Computed values

Sr₃Pd₂O₅ [Immm] was studied in HSE06, where its calculated bandgap energy equals 1.47 eV.

Within HSE06, Ag2SiO3 [P212121] is found to have a calculated bandgap energy of 2.03 eV.

BaHfF₆ [R-3] was studied in DD-r2SCANH with spin-orbit coupling, where its calculated bandgap energy equals 12.81 eV.

Mg3InSb5Se6S6 [Cm] was studied in r2SCANh, where its calculated bandgap energy equals 2.02 eV.

Within HSE06, Gd₂Te₂O₇ [Fd-3m] is found to have a calculated bandgap energy of 2.05 eV.

When InP (P63mc) is measured, the band gap is 1.42 eV (nanostructure, 300 K, photoluminescence). wurtzite InP [P63mc] was studied in G0W0 with spin-orbit coupling, where its calculated bandgap energy equals 1.50 eV.

In the lab, SnWO4 (β, P213) shows an optical gap of 2.91 eV (powder, microcubes). SnWO₄ [C2/c] was studied in HSE06, where its calculated bandgap energy equals 3.42 eV.

In2Te3Se2 [C2/m] was studied in G0W0 with spin-orbit coupling, where its calculated bandgap energy equals 1.18 eV.

Within TASK, Ga₂SeS [R3m] is found to have a calculated bandgap energy of 2.61 eV.

Experimentally, NbTe2 (C2/m) has a band gap of 0 eV (a metal, no gap). Within r2SCAN+D4, NbTe₂ [P6₃/mmc] is found to have a calculated bandgap energy of 0.00 eV.

Mg₄HfN₄ [P-43m] was studied in HSE06, where its calculated bandgap energy equals 3.55 eV.

TaW₄SiB₂ [I4/mcm] was studied in r²SCAN, where its calculated bandgap energy equals 0.00 eV.